crystal, space group, case, functional, remark, result, observed
Cr₃P₆Sm₄, "R3̄m, rhombohedral", -, GGA-PBE, -, mean atomic volume 23.1 Å³/atom, -
MoNb, "Cmmm, orthorhombic", +1.5% biaxial strain in the (100) plane, GGA-PBEsol, without LO-TO splitting, highest-frequency Γ mode without LO–TO splitting 239 cm⁻¹, -
GaH₄Na, "P4₂/nmc, tetragonal", -, GGA-PBEsol, doubtful, "nearest-neighbor distance averaged over all atoms 1.773 Å; ⟨dNN⟩ (Ga site, 4-fold coordination) 1.625 Å", -
BaO₃Pb, "Pm3̄m, cubic", on the lattice of BaMoO3, GGA-PBE, -, calculated band gap Eg 0.00 eV, -
MgFeO3, R-3, -, GGA-PBE, -, E_form -1.81 eV per atom, -
ZrWMo, Imma, -0.5% biaxial strain in the (001) plane, MACE-MPA-0 (machine-learned potential), -, mean atomic volume 18.5 Å³/atom, -
Sn3GeO8, Cmmm, -, rSCAN, -, calculated Eg (direct) 1.237 eV, -
CaCu5-type LaNi₅, -, +0.8% biaxial strain in the (0001) plane, GGA-PBE, -, calculated band gap Eg 0.00 eV, "unstrained LaNi5 (P6/mmm): band gap 0 eV (a metal, no gap)"
Ag₂Cu₂OS, "Cmm2, orthorhombic", "-3% uniaxial strain along [100], other dimensions held", GGA-PBE, -, effective mass of electrons 0.61 m_0, -
ordered Sc₀.₅Al₀.₅N, "Pna2₁, orthorhombic", -, RPBE, doubtful: it includes the strain energy of another functional's geometry, E − E(C2/m) -77.05 meV/atom, -
HfTiVN3, P-3m1, P-3m1 order with 0% unlike pairs, r²SCAN, -, mean density of states in a window of roughly ±0.4 eV centred on EF 0.522 states/eV per atom; ΔE relative to the P3m1 configuration 7.911 meV/atom, -
S₄SnTi, "P3m1, trigonal", -1% biaxial strain in the (0001) plane, MACE-MPA-0+D3(BJ) (machine-learned potential), -, E(ε) − E(0) 2.280 meV/atom; ⟨σ∥⟩ (tension positive) -1.819 GPa, -